Simulation summary

With r2SCAN+rVV10, we obtain for In2 S1 Se1 in No. 164 an isotropic shear modulus μ (Hill approximation) of 16.18 GPa, an isotropic Young's modulus in the Voigt–Reuss–Hill (VRH) scheme of 41.11 GPa, a second-order elastic constant C$_{11}$ of 75.29 GPa, a second-order elastic constant C$_{12}$ of 25.94 GPa and a second-order elastic constant C$_{13}$ of 13.31 GPa. With PBE+D3, we obtain for Bi2 Te3 in No. 166 a theoretical lowest direct band-gap energy E$_{dir}$ of 0.234 eV. Experimentally, it has a smallest direct gap of 0.18 eV. With DFT (PBE), we obtain for Cr4 Lu1 Si8 in No. 139 a largest local spin magnetic moment μ$_{spin}$ of 0.000 μB. With CHGNet 0.3.0 (machine-learned potential), we obtain for O8 Si3 Sn1 in No. 10 (sheared by +1.8% between the [010] and [100] axes) a strain energy E$_s$ of 1.204 meV atom⁻¹ and a τ$_{shear}$ of 2.410 GPa. With DFT-LDA, we obtain for B2NP in R3m (+2% biaxial strain in the (0001) plane, other dimensions held) a lowest zone-center optical phonon frequency (negative if imaginary) of 292.0 cm-1. With GW (G0W0 from LDA), we obtain for Ga2 In1 P3 in No. 156 (+1.5% biaxial strain parallel to (0001)) a theoretical lowest direct band-gap energy E$_{dir}$ of 1.532 eV. With DFT (PBEsol), we obtain for Ge5 Hf1 Si4 in No. 8 a formation energy of 0.15 eV atom⁻¹. Calculations on ZrSiO4 in Cmmm with AM05 yield a theoretical lowest direct band-gap energy E$_{dir}$ of 1.327 eV. Calculations on a sheet of MoSSe with r2SCAN meta-GGA yield an electron effective mass m* of 0.48 m_e. Calculations on Li6PAs in P-6m2 (+1.5% biaxial strain in the (10-10) plane) with DFT (PBE) yield a hole conductivity effective mass (directional harmonic mean) of 0.483 m_e, a strain energy E$_s$ of 1.964 meV atom⁻¹ and an avg. in-plane stress (+ = tension) of 1.337 GPa. With HSE06 hybrid DFT, we obtain for tetragonal PbTiO$_3$ in No. 99 a theoretical lowest direct band-gap energy E$_{dir}$ of 3.926 eV. Calculations on Hf2VN3 in P2/m (+2.4% biaxial strain in the (001) plane, other dimensions held) with DFT (PBEsol) yield a mean nearest-neighbour distance of 2.177 Å, a shortest Hf–neighbor distance in the first coordination shell of 2.129 Å and a maximum first-shell bond length around hafnium of 2.324 Å. With DFT-LDA, we obtain for Hf1 N4 Ta1 Ti2 in No. 156 a density of states N(E) averaged over approximately E$_F$ ± 0.4 eV of 0.384 states/eV per atom. Calculations on a 2D slab of Mo1 S2 (uniaxial strain ε$_{yy}$ = +0.5%, y in-plane and ⊥ shortest lattice vector) with HSE06 hybrid DFT yield a theoretical energy gap of 2.13 eV. Calculations on Cd2 Mg1 Te3 in No. 156 (uniaxially strained by -2.4% along [11$\bar{2}$0]) with DFT (PBEsol) yield a theoretical lowest direct band-gap energy E$_{dir}$ of 0.915 eV. With SCAN, we obtain for Ge1 Si3 in No. 160 (P = 4 GPa) a lowest zone-center optical phonon frequency (negative if imaginary) of 79.29 cm-1. Calculations on Ge2SSe in R-3m with DFT-LDA yield a bulk modulus of 72 GPa. With HSE06@PBE, we obtain for a sheet of MoTe2 (+1.2% biaxial strain in its plane) a theoretical energy gap of 1.63 eV. Calculations on Al1 B4 N5 in No. 160 (+2% equibiaxial strain in (10$\bar{1}$0), other strain components zero) with DFT (PBE) yield a hole conductivity effective mass (directional harmonic mean) of 0.969 m_e. Calculations on Bi2 Ge1 Hg1 in No. 156 (using the HgSiBi$_2$ cell parameters) with r2SCAN meta-GGA yield a density of states N(E) averaged over approximately E$_F$ ± 0.2 eV of 0.441 states/eV per atom and an average Fermi velocity of 4.771 10⁵ m/s. Calculations on Pb3SnTi2O9 in P4/mmm with MACE-MPA-0 (machine-learned potential) yield a volume of 13.0 Å³ per atom. Calculations on nitratine (NaNO3) in R-3c (-3% biaxial strain in the (0001) plane, other dimensions held) with PBE+D3 yield a strain energy E$_s$ of 6.999 meV atom⁻¹ and an avg. in-plane stress (+ = tension) of -3.147 GPa. Calculations on Bi1 Cl8 Ta1 in No. 3 with PBE+D3(BJ) (remark: without LO-TO splitting) yield an ω$_{max}$(Γ) of 394 cm-1. With DFT (PBEsol), we obtain for BaTi2O5 in C2 an a of 16.86 Å, a lattice parameter b of 3.913 Å, a unit-cell parameter c of 9.434 Å, a mass per unit volume of 5.144 g/cm3, a mean nearest-neighbour distance of 1.951 Å and a β angle of the conventional unit cell of 103.0 degrees. When BaTi2O5 (C2) is measured, a = 16.909, b = 3.937, c = 9.419 Å (single crystal, on the paper's own axes) and the density is 5.2 g/cm³ (monoclinic, single crystal). Calculations on Ag1 As1 Ca1 in No. 189 (+0.8% biaxial strain parallel to (0001)) with DFT (PBE) yield a theoretical energy gap of 0.00 eV. With DFT (PBEsol), we obtain for a sheet of GaTe (+2% biaxial strain in its plane) an electron affinity χ of 3.89 eV. Calculations on Ba2PbSnO6 in Fm-3m with MACE-MPA-0+D3(BJ) (machine-learned potential) yield a lowest zone-center optical phonon frequency (negative if imaginary) of -108.7 cm-1. Calculations on Ba2 Ca1 O9 Sn3 in No. 123 with DFT (PBE) yield a volume of 14.3 Å³ per atom. With r2SCAN meta-GGA, we obtain for Si4 Ti1 Zr1 in No. 22 (-1.6% biaxial strain parallel to (010)) a density of states N(E) averaged over approximately E$_F$ ± 0.2 eV of 0.326 states/eV per atom, a strain energy E$_s$ of 10.76 meV atom⁻¹ and an avg. in-plane stress (+ = tension) of -7.137 GPa. Calculations on WC-type TaAs with SCAN yield a theoretical energy gap of 0.00 eV. Calculations on C5 Ta2 V3 in No. 187 with SevenNet-l3i5 (machine-learned potential) (remark: without LO-TO splitting) yield an ω$_{max}$(Γ) of 785 cm-1. Calculations on Ga1 In1 P1 Sb1 in No. 25 (+1.2% biaxial strain parallel to (100)) with SevenNet-l3i5+D3(BJ) (machine-learned potential) yield a strain energy E$_s$ of 2.201 meV atom⁻¹ and an avg. in-plane stress (+ = tension) of 1.079 GPa.